First-principles data

Q: What does HSEsol give for CsGe in I41/acd?
A: The volume is 37.2 Å³ per atom.
Experiment gives CsGe (P-43n) a volume of 39.77 Å³/atom (296 K, diffraction).

Task: estimate the r²SCAN+U result for FeGaO3 in P63/mmc.
Answer: largest atomic moment 3.70 μB, magnetisation 0.00 T and lead of parallel spins over the best other order -289 meV per magnetic atom
Measurements on FeGaO3 (Pc2_1n, Pna21) find an ordered moment of 3.9 μB (for Fe, Fe1 site). Measurements on FeGaO3 (orthorhombic Pc2_1n, Pna21) find a saturation moment per atom of 0.09 μB (ceramic, 5 K, vibrating sample magnetometry).